First-principles data

Compound	Space group	Case	Functional	Magnetic moment per atom [μB per atom]	experiment
monoclinic V₂Sn₃Se₁₀	C2/m	-	r²SCAN+D3(BJ)	0.13	-
tetragonal UAuSb₂	P4/nmm	biaxially strained by +3% in the (001) plane	HSEsol	0.00	unstrained UAuSb2 (P4/nmm): saturation moment per atom = 0.2 μB (1.9 K, spontaneous magnetization)